Simulation summary

1. WPt (space group Pmma), -2% biaxial strain in the (100) plane: r²SCAN longest distance from Pt to its first shell of neighbours 2.790 Å, strain normal to the (100) plane 1.161 %
2. hafnium molybdenum carbide (Hf2Mo2C3) (space group R3m), +2% isotropic strain within the (11-20) plane: GGA-PBE volume 13.1 Å³/atom
3. tin carbide (SnC) (space group P6_3mc): HSE06 calculated smallest direct gap 1.679 eV
4. Cd4SSeTe2 (space group Pm), under an applied pressure of 1 GPa: PET-MAD-S 1.6 (machine-learned potential) volume 30.3 Å³/atom
5. ruthenium germanide (RuGe) (space group P6_3/mmc), NiAs-type before relaxation: GGA-PBEsol (remark: doubtful) mean Fermi velocity 1.975 10⁵ m/s
6. HfZrS3Se (space group P3m1), uniaxial strain ∥ [0001]: +2%, transverse dimensions constant: MACE-MPA-0+D3(BJ) (machine-learned potential) (remark: without LO-TO splitting) top optical phonon 322 cm-1
7. zirconium platinum silicide (ZrPt6Si6) (space group P6/mmm): TPSS (remark: doubtful: it includes the strain energy of another functional's geometry) energy of formation -0.43 eV/atom
8. MgHg5Se3Te3 (space group P3m1), on the lattice of MgCd5Se3Te3: PET-OMat-S (machine-learned potential) bulk modulus 41 GPa
9. Hf2Au (space group I4/mmm): GGA-PBEsol density of states within about 0.2 eV of the Fermi level 0.362 states/eV per atom, mean Fermi velocity 4.945 10⁵ m/s
10. NbW2S3Se3, 2D slab: rVV10 calculated band gap 0.00 eV
11. Fe2BiAsO6 (space group R3): GGA-PBEsol net moment 0.60 μB/atom
12. magnesium iron oxide (MgFeO2) (space group P4/mmm): GGA-PBEsol (remark: doubtful: it includes the strain energy of another functional's geometry) energy of formation -1.62 eV/atom
13. Li6CS (space group P-6m2): MACE-MPA-0 (machine-learned potential) shear modulus (Hill average) 19.21 GPa, Young's modulus (Hill average) 50.41 GPa, elastic constant C11 70.89 GPa, elastic constant C12 52.32 GPa, elastic constant C13 10.29 GPa, elastic constant C33 115.2 GPa
14. ZrO2 (space group P42/nmc), +2% biaxial strain in the (001) plane, other dimensions held: GGA-PBE lowest optical phonon at the zone centre (negative if imaginary) -29.35 cm⁻¹, mean electronic relative permittivity 5.514, long-wavelength refractive index (mean over directions) 2.348, birefringence (extraordinary less ordinary index) -0.210; vs experiment: ZrO2 (tetragonal, P42/nmc): refractive index = 2.05 (film, visible region, approximate); unstrained ZrO2 (baddeleyite, P21/c): size of the birefringence = 0.07 (greatest minus least index); unstrained ZrO2 (tetragonal, P42/nmc): electronic permittivity = 4.9 (orientation average)
15. ZrPtS2Se2, 2D slab: GGA-PBE lattice constant a 3.692 Å, lattice constant b 6.114 Å, mean distance to the nearest neighbour 2.492 Å, height between the outermost atoms 3.163 Å
16. CuAu-I ordered GaInAs2 (space group P-4m2): GGA-PBEsol (remark: without LO-TO splitting) top optical phonon 237 cm-1
17. CsAgFCl (space group P4/mmm): PET-MAD-S 1.6 (machine-learned potential) volume 29.7 Å³/atom
18. HfZrO4 (space group P-4m2): RPBE volume 11.8 Å³/atom
19. CdZnGe4O10 (space group Amm2), -2.4% biaxial strain in the (001) plane: PET-OMAD-S+D3(BJ) (machine-learned potential) (remark: doubtful: it relaxed to a cell whose proportions differ from the given one's by over 8%) energy relative to the unstrained cell 8.290 meV/atom, mean in-plane stress, positive in tension -5.085 GPa
20. Ni2AuCuSn4 (space group P2/m): WC density of states within about 0.2 eV of the Fermi level 0.440 states/eV per atom
21. L12 MnZn3 (space group Pm-3m), with the lattice vectors of TiZn3: GGA-PBEsol density of states within about 0.2 eV of the Fermi level 0.599 states/eV per atom, mean Fermi velocity 5.146 10⁵ m/s, spin polarisation near the Fermi level -37.82 %, shear modulus (Hill average) 35.95 GPa, Young's modulus (Hill average) 90.45 GPa, elastic constant C11 87.66 GPa
22. GaAlBN3 (space group P3m1): r²SCAN hole mass (harmonic mean over directions) 0.569 m_e, shear modulus (Hill average) 88.34 GPa, Young's modulus (Hill average) 235.2 GPa, elastic constant C11 316.8 GPa, elastic constant C12 229.7 GPa
23. Mo2Se3Te (space group Imm2): PET-MAD-S 1.6+D3(BJ) (machine-learned potential) shear modulus (Hill average) 32.89 GPa, Young's modulus (Hill average) 77.92 GPa, Poisson's ratio (Hill average) 0.184
24. rock-salt SiC (space group Fm-3m): GGA-PBEsol volume 8.2 Å³/atom; vs experiment: SiC (24-layer polytype, R3m): volume = 10.37 Å³/atom (diffraction)